Computed values

Au5Sn [C2/m] by PET-OMat-S (machine-learned potential) -> volume 19.0 Å^3/atom; vs expt.: Au5Sn (R32): volume 17.88 Å³/atom (diffraction)
monoclinic Pt2Au3Ag2 [C2/m] by MACE-MPA-0 (machine-learned potential) -> volume 17.2 Å^3/atom
Sr7CaNi2S12 [R32] by r²SCAN -> volume 23.4 Å^3/atom
Fe2CuAl2Ga [I4/mmm] by GGA-PBEsol -> volume 12.1 Å^3/atom
orthorhombic Cu3Au5In [Imm2] by HISS -> volume 16.2 Å^3/atom
hexagonal Ti3Nb3GeSi2 [P-62m] by r2SCAN+D3(BJ) -> volume 15.8 Å^3/atom
monoclinic PtSSe [Cm] by r2SCAN+D3(BJ) -> volume 20.1 Å^3/atom
trigonal BaMnP2Se8 [P-3] by GGA-PBEsol -> volume 23.5 Å^3/atom